Computed values

With PET-OMat-S+D3(BJ) (machine-learned potential), we obtain for a (001)-oriented Na<sub>3</sub>PS<sub>4</sub> surface (No. 217) (13.8 Å thick film) a surface energy σ of 0.48 J/m2.

With DFT-PBEsol, we obtain for a neutral In vacancy (site 5 of 5) in In5P4As (Cm) (30-atom cell) a mean radial displacement of the defect's first coordination shell (positive outward) of -0.278 angstrom and a largest host-atom relaxation distance of 0.490 angstrom.

Calculations on a 2D sheet of BN (No. 42) (5L) with DFT (LDA) yield an ionization energy of 5.98 eV.

With DFT-PBE, we obtain for a 2D sheet of Cr<sub>3</sub>InO<sub>4</sub>Cl<sub>4</sub> a total magnetic moment per atom of 0.75 μB/atom.

In the lab, Bi (α-As type, R-3m) shows a work function of 4.3 eV. With DFT-PBEsol, we obtain for a (0001)-oriented rhombohedral Bi surface (No. 166) (15.3 Å thick film) a work function of 4.13 eV.

With EAM (force field), we obtain for a (11-20)-oriented AgPt surface (No. 187) (4.2 Å thick film) a surface energy σ of 1.98 J/m2.

With PET-OMAD-S (machine-learned potential), we obtain for Nb<sub>5</sub>Ti<sub>2</sub> (No. 12) a formation energy from the elements of 0.02 eV atom⁻¹.

With PET-OMat-S (machine-learned potential), we obtain for a (010)-oriented ZrGe<sub>2</sub> surface (No. 63) (22.3 Å thick film) a surface energy σ of 1.17 J/m2.

With DFT-PBEsol, we obtain for a neutral Mn-on-Ga antisite in MnGa4 (Im-3m) (30-atom cell) an electronic DOS in a window of about ±0.4 eV centered on the Fermi energy of 0.417 states/eV per atom, a spin polarization near the Fermi level of -19.05 %, a net μ<sub>spin</sub> per cell of 2.744 μ_B and a maximum atom-resolved spin moment of 2.955 μ_B.

With DFT-r2SCAN, we obtain for Al<sub>4</sub>InLu<sub>3</sub>O<sub>12</sub> (No. 146) a D<sub>calc</sub> of 7.754 g/cc, a mean distance to the closest neighbouring atom of 1.937 angstrom, a lattice parameter along the a axis of 5.204 angstrom, a unit cell dimension c of 25.74 angstrom, an average distance d<sub>avg</sub> from Lu to the 6 nearest atoms of 2.290 angstrom and an average distance d<sub>avg</sub> from In to the 6 nearest atoms of 2.238 angstrom.

With WC, we obtain for the (100) surface of WMoSi4 (C2/m) (3.9 Å film) (remark: doubtful: it includes the strain energy of another functional's geometry) a surface energy σ of 2.54 J/m2.

With optB88-vdW, we obtain for a (110)-oriented slab of SrS (t ≈ 8 Å, outermost Sr atoms replaced with Sn) an EA of 4.35 eV.

With DFT-PBEsol, we obtain for Br substituting for Se in Ni2TlSe2 (I4/mmm) (1 in 10) an electronic DOS in a window of about ±0.4 eV centered on the Fermi energy of 0.709 states/eV per atom.

Calculations on a (11-20)-oriented ilmenite-type SnMgO<sub>3</sub> surface (7.9 Å thick film) with DFT (LDA) yield an ionization energy of 7.08 eV.

With DFT-PBEsol, we obtain for InScYN<sub>3</sub> (No. 107) a cell volume per atom of 12.8 Å³ per atom.

With HSE06@PBE, we obtain for a 2D sheet of PbFBr (No. 129) (thickness 1 layer) a calculated energy gap of 3.97 eV.

Calculations on a (11-20)-oriented ordered In<sub>0.25</sub>Ga<sub>0.75</sub>P surface (No. 156) (4.0 Å thick film) with DFT-r2SCAN (remark: doubtful: it includes the strain energy of another functional's geometry) yield a surface energy σ of 0.58 J/m2.

Experimentally, GaLiCs2F6 (P-3m1) has a volume of 17.20 Å³/atom (diffraction). With DFT (LDA), we obtain for GaLiCs<sub>2</sub>F<sub>6</sub> (No. 164) a cell volume per atom of 15.6 Å³ per atom.

With PET-MAD-S 1.6+D3(BJ) (machine-learned potential), we obtain for a 2D sheet of ordered InTe<sub>0.5</sub>Se<sub>0.5</sub> (No. 8) (2L) a cleaving energy of 0.30 J/m2.

With DFT-r2SCAN, we obtain for TiAg<sub>2</sub>BaS<sub>4</sub> (No. 23) a reciprocal of the direction-averaged inverse hole effective mass of 0.350 m_0.

Calculations on a (100)-oriented NiCoFe surface (No. 107) (3.7 Å thick film) with revPBE (remark: doubtful: it includes the strain energy of another functional's geometry) yield a surface energy σ of 2.56 J/m2.

With DFT-PBEsol, we obtain for a (11-20)-oriented Ga<sub>2</sub>NP surface (No. 156) (5.3 Å thick film) an EA of 4.40 eV.

With DFT-HSE06, we obtain for a (110)-oriented ordered Sn<sub>0.5</sub>Ge<sub>0.5</sub>Te surface (No. 123) (12.2 Å thick film) an ionization energy of 4.33 eV.

Calculations on Ga<sub>3</sub>Ta (No. 139) with DFT-r2SCAN yield an electronic DOS in a window of about ±0.2 eV centered on the Fermi energy of 0.151 states/eV per atom.

With vdW-DF-cx, we obtain for Co substituting for Ag in Ag (Fm-3m) (1 in 27) (remark: doubtful: it includes the strain energy of another functional's geometry) a substitution energy E<sub>sub</sub> of 1.51 eV.

With PBE+D3(BJ), we obtain for a neutral selenium vacancy defect (site 2 of 3) in ordered MoS<sub>0.5</sub>Se<sub>1.5</sub> (No. 156) (24-atom supercell, referenced to the pure elements) a formation energy of 3.02 eV.

Calculations on InSc<sub>3</sub>Y<sub>2</sub>N<sub>6</sub> (No. 6) with DFT (LDA) yield a calculated maximum bandgap in the neighbourhood of the Fermi energy of 0.976 eV and a calculated E<sub>gap</sub> (HOMO-LUMO) of 0.976 eV.

Calculations on a neutral cadmium vacancy defect (next to 4 Te) in Cd<sub>3</sub>SeTe<sub>2</sub> (No. 186) (36-atom supercell, referenced to the pure elements) with RPBE (remark: doubtful: it includes the strain energy of another functional's geometry) yield a formation energy of 2.15 eV.

Calculations on ordered Zn<sub>0.75</sub>Cd<sub>0.25</sub>P<sub>2</sub> (No. 21) with DFT-PBEsol yield a cell volume per atom of 18.9 Å³ per atom.

With HSE06@PBE, we obtain for a (11-20)-oriented β-NaS surface (No. 194) (6.8 Å thick film) an ionization energy of 4.83 eV.

Calculations on a neutral selenium vacancy defect (next to 3 Mo) in ordered W<sub>0.5</sub>Mo<sub>0.5</sub>Se<sub>2</sub> (No. 187) (24-atom supercell, referenced to the pure elements) with DFT-PBE (remark: doubtful: it includes the strain energy of another functional's geometry) yield a formation energy of 2.55 eV.

Calculations on B<sub>3</sub>N<sub>2</sub>P (No. 156) with DFT (LDA) yield an electronic DOS in a window of about ±0.4 eV centered on the Fermi energy of 0.055 states/eV per atom.